α-tin(111) surface in No. 227, slab thickness 7.6 Å, H-passivated by r2SCAN+rVV10 (remark: doubtful: it includes the strain energy of another functional's geometry) → E_surf with the bulk solid and H2 molecules as reference states 0.486 J m⁻²
Li3TaO4 in Pmn21 by GGA-PBE → theoretical largest energy gap near the Fermi level 5.342 eV, theoretical E_gap (HOMO-LUMO) 5.342 eV; vs lab value: Li3TaO4 (alloy, Fm-3m): band gap = 4.65 eV
Zn3STe2 in No. 22 by HSE06@PBE → theoretical electronic band gap 1.77 eV
ordered Hf0.5Ti0.5N(100) surface in No. 129, film thickness 7.8 Å by GGA-PBE → near-Fermi-level density of states (DOS, window half-width ≈ 0.2 eV) 0.547 states/eV per atom
lithium iodate (LiIO3) in No. 173, (10-10) surface plane, film thickness 9.4 Å by WC (remark: doubtful: it includes the strain energy of another functional's geometry) → surface formation energy 0.61 J m⁻²
Hf4Zr2Se7S5, 2D form by r²SCAN → VBM depth below vacuum 6.10 eV
millerite-type nickel(II) selenide by GGA-PBE (remark: doubtful: it includes the strain energy of another functional's geometry) → enthalpy of formation -0.27 eV per atom; vs lab value: NiSe (phase not stated): formation enthalpy = -74.9 kJ/mol (298 K)
AlInN2 in P3m1 by GGA-PBE → density 5.317 g/cm³, mean NN distance 1.967 Å, average distance from Al to its 4 nearest neighbors 1.971 Å, average distance from In to its 4 nearest neighbors 2.137 Å
SnO2 in I4/m, (100) surface, 10.7 Å film by PBEsol+D3(BJ) → theoretical E_g^dir 1.213 eV; vs lab value: bulk SnO2 (P42/mnm): band gap = 3.3 eV (powder, diffuse-reflectance absorption edge)
ZrCo3B2 in No. 191 by LAK → near-Fermi-level density of states (DOS, window half-width ≈ 0.4 eV) 0.469 states/eV per atom
orthorhombic rhodium germanide(001) surface, film thickness 13.0 Å by GGA-PBE → work function Φ 4.48 eV
Si3Ge2Sn in P3m1, Al substituting for Si (next to 3 Si and 1 Sn), 1 in 12 by GGA-PBE (remark: doubtful) → substitutional energy -0.10 eV
ZrNiAl in P-62m by LDA → near-Fermi-level density of states (DOS, window half-width ≈ 0.2 eV) 0.528 states/eV per atom
TiNbO4(100) surface in No. 65, film thickness 9.9 Å by GGA-PBEsol → surface formation energy 0.95 J m⁻²
Mg6SiSn2 in No. 71 by GGA-PBE → density 3.084 g/cm³, mean NN distance 2.814 Å, unit-cell parameter a 4.724 Å, lattice parameter b 6.654 Å, cell length c 14.09 Å, average distance from Sn to its 8 nearest neighbors 2.928 Å
cesium hexaiodostannate (Cs2SnI6) in No. 225, (111) surface plane, film thickness 13.3 Å by GGA-PBEsol → theoretical electronic band gap 0.25 eV
Pb2Ge2SeS2Te3 in Cm by LDA → atomic volume 26.0 Å^3/atom
TaV4Mo in No. 216, neutral vanadium-on-tantalum antisite, supercell of 24 atoms by GGA-PBEsol → mean radial displacement of the defect's first coordination shell (positive outward) -0.019 Å, maximum host-atom displacement 0.025 Å
ZnHgSSe in R3m, (11-20) surface, 4.1 Å film by GGA-PBEsol → mean NN distance 2.341 Å, vertical distance between the film's topmost and bottommost nuclei 2.488 Å, shortest nearest-neighbor distance 2.264 Å
NbW2 in No. 139, neutral tungsten monovacancy (V(W)), tungsten-rich, 27 atoms/cell by GGA-PBE → formation energy 3.82 eV
copper(II) oxide (CuO) in No. 131, (101) surface plane, film thickness 5.0 Å by GGA-PBE (remark: doubtful: it includes the strain energy of another functional's geometry) → surface formation energy 0.47 J m⁻²
TiTa3O8 in No. 10 by PW91 → total magnetic moment per atom 0.05 μB/atom
FeTeS in No. 31 by SevenNet-l3i5 (machine-learned potential) → transverse wave speed c_T in a polycrystalline solid 2.669 km s⁻¹, θ_D from elastic constants 347.0 K
α-stannous oxide in No. 129 by PBE+D3(BJ) → unit-cell parameter a 3.845 Å, cell length c 4.744 Å, density 6.380 g/cm³, mean NN distance 2.245 Å, average layer spacing d_avg 4.744 Å; vs lab value: a = 3.79, c = 4.83 Å (romarchite), density = 6.398 g/cm³ (romarchite, X-ray density)
CdCl2 in R-3m by LDA → theoretical electronic band gap 3.51 eV; vs lab value: band gap = 6.4 eV (single crystal, near-normal-incidence reflectance)
ThSi2-type BaGe2 in I41/amd by r²SCAN (remark: doubtful: it includes the strain energy of another functional's geometry) → enthalpy of formation -0.56 eV per atom
rock salt tin monoselenide(001) surface in No. 225, film thickness 9.0 Å by RPBE → VBM depth below vacuum 4.18 eV; vs lab value: SnSe (orthorhombic (GeS-type, Pnma)): ionisation energy = 4.92 eV ((100) face, XPS secondary cut-off)
Hf3Co2Si3 in No. 63, titanium dopant on a hafnium site (Ti(Hf)) (15-fold site), dopant: Ti, 8.33% by r²SCAN → unit-cell parameter a 3.804 Å, lattice parameter b 9.863 Å, cell length c 12.66 Å, average distance from the dopant site to its 15 nearest neighbors 3.013 Å, relative change in volume per atom -0.731 %
silicon dioxide (SiO2) in No. 82, (110) surface plane, film thickness 12.5 Å by HSE06@PBE → theoretical electronic band gap 5.54 eV; vs lab value: bulk SiO2 (α-quartz, P3121): band gap = 8.9 eV
CdTeMoO6 in No. 113, 2D form, 2 layers thick by r2SCAN+rVV10 → electron affinity (EA) 4.84 eV
ordered Hf0.5Zr0.5S2 in No. 10, 2D form, 2 layers thick by HSE06@PBE → VBM depth below vacuum 6.88 eV
Ti3Co3GeSi2 in No. 174 by GGA-PBEsol → near-Fermi-level density of states (DOS, window half-width ≈ 0.4 eV) 0.733 states/eV per atom